Compound	Symmetry	Functional	Average volume per atom [Å³/atom]	experiment
triclinic C16IrNb8Ta7	P-1, no. 2	DFT-r2SCAN	11.2	-
rhombohedral lanthanum tungsten nitride	-	HSE06+D3	12.4	-
Pd3Se8	R-3	DFT-r2SCAN	21.5	-
rhombohedral HfLi16Mn7O48Te8	R3, no. 146	r2SCAN+U	9.6	-
monoclinic ordered La3Ga0.125Al0.875O6	Cm, no. 8	DFT-HSE06	15.5	-
Y2Zn5Al3	Ibam	DFT-r2SCAN	18.2	-
monoclinic CaWO4 (calcium tungstate)	P2/c, no. 13	r2SCAN+U	12.8	CaWO4 (I41/a): volume = 13.04 Å³/atom (298 K, diffraction)
hexagonal Co12P7Zr2	P-6, no. 174	DFT-r2SCAN	11.4	-